DFT results

PBE+D4 predicts that zinc-blende ZnSe(110) surface (10.0 Å thick film) (remark: doubtful: it includes the strain energy of another functional's geometry) has a surface energy of 0.5 J/m2. When it is measured, the surface energy is 0.6 J/m² ((110) face, fracture energy, fracture experiments).
PBE predicts that the (110) surface of WGeSi (I4mm) (6.9 Å film) (remark: doubtful: it includes the strain energy of another functional's geometry) has a surface energy of 2.0 J/m2.
PBE gives a V_Cr⁰ center in cubic perovskite SrCrO3 (Pm-3m, no. 221) (supercell size: 40 atoms) (remark: doubtful) a density of states within about 0.4 eV of the Fermi level of 0.414 states/eV per atom and a spin polarisation near the Fermi level of 15.63 %.
PBE gives Ta2NbC3 (Fmmm) a lattice constant a of 4.477 Å, a lattice constant b of 4.478 Å, a lattice constant c of 13.43 Å, a density of 12.11 g/cm³, a mean distance to the nearest neighbour of 2.223 Å and a mean distance from Nb to its 6 nearest neighbours of 2.245 Å.
PBEsol predicts that Co substituting for Fe in LiFeO2 (I41/amd) (1 in 8) has a substitution energy of 0.3 eV.
LDA gives the (100) surface of Au4O3S3 (C2) (8.6 Å film) a mean distance to the nearest neighbour of 2.072 Å, a distance between the film's outermost nuclei of 8.302 Å and a shortest distance between two atoms of 1.924 Å.
PET-OMat-S (machine-learned potential) predicts that Li2CdSiGe2 (R3m, no. 160) has an elastic constant C44 of 24.41 GPa, a Poisson's ratio (Hill average) of 0.289, a longitudinal speed of sound in a polycrystal of 4.230 km/s, a transverse speed of sound in a polycrystal of 2.306 km/s and an elastic Debye temperature of 285.1 K.
PBE+D3(BJ) gives an isolated sheet of hexagonal GaTe (P6_3/mmc, no. 194) (N = 2 layers) an ionization energy of 4.9 eV. When GaTe (C2/m) is measured, the ionisation energy is 4.95 eV.
MACE-MPA-0 (machine-learned potential) gives SnGe2N4 (I-42d) a shear modulus (Hill average) of 65.89 GPa, a Young's modulus (Hill average) of 174.3 GPa, a highest zone-centre vibration of the computed cell of 728.3 cm⁻¹, an energy of mixing from Sn3N4 and Ge3N4 in the I-43d structure of -13.50 meV/atom, a Poisson's ratio (Hill average) of 0.323 and a Vickers hardness (empirical estimate) of 9.950 GPa.
PBE gives MoPt2-type VPt2(010) surface (3.8 Å thick film) a work function of 5.5 eV.
LDA gives a Ta_Mo⁰ center in TaMoS2Se2 (P3m1, no. 156) (24-site supercell, all Δμ = 0 relative to the elemental phases) (remark: doubtful: it includes the strain energy of another functional's geometry) a formation energy of -0.6 eV.
PBE gives NaLaS2 (I41/amd) a calculated smallest direct gap of 2.319 eV.
PBE predicts that MgZnO2(10-10) surface (R-3m, no. 166) (4.4 Å thick film) has a mean distance to the nearest neighbour of 1.910 Å, a distance between the film's outermost nuclei of 4.528 Å and a shortest distance between two atoms of 1.780 Å.
PET-OMat-S (machine-learned potential) gives rock-salt ScP (Fm-3m, no. 225) a highest zone-centre vibration of the computed cell of 309.8 cm⁻¹.
PBEsol gives a (110)-oriented film of Na2Se (≈10 Å thick, Na → Li substitution at the outermost Na sites) an electron affinity of 3.0 eV.
LAK gives the (010) surface of NbVO5 (Cm) (9.3 Å film) (remark: doubtful: it includes the strain energy of another functional's geometry) a surface energy of 0.7 J/m2.
LDA gives the (100) surface of FeNiB2 (Pmn21) (6.1 Å film) (remark: doubtful: it includes the strain energy of another functional's geometry) a surface energy of 3.7 J/m2.
PBE predicts that Cs2ScInF6(110) surface (Fm-3m, no. 225) (6.7 Å thick film) has an ionization energy of 5.7 eV.
PBE0@PBE predicts that a neutral Zr vacancy in a sheet of ZrS2 (36-atom cell) has a calculated widest gap near the Fermi level of 2.997 eV and a calculated gap between filled and empty levels of 2.997 eV.
PBE+D3(BJ) gives zinc-blende GaP(110) surface (3.9 Å thick film) an ionization energy of 5.6 eV. Experimentally, it has an ionisation energy of 6.01 eV ((110) face).
PBEsol gives a Ga_P⁰ center in Ga3P2Sb (I-4m2, no. 119) (supercell size: 30 atoms) a mean outward shift of the defect site's first shell of neighbours of 0.046 Å and a largest shift of a host atom of 0.145 Å.
r2SCAN gives GaAl2SbAs2 (I-4m2) a lattice constant a of 4.133 Å, a lattice constant c of 17.54 Å, a density of 4.382 g/cm³, a mean distance to the nearest neighbour of 2.508 Å and a shortest distance between two atoms of 2.483 Å.
optB88-vdW gives a V_W⁰ center in WMoTe4 (Pmma, no. 51) (24-site supercell, all Δμ = 0 relative to the elemental phases) (remark: doubtful) a formation energy of 2.4 eV.
PET-MAD-S 1.6 (machine-learned potential) gives Ca2SbCl (P3m1, no. 156) a bulk modulus of 29 GPa.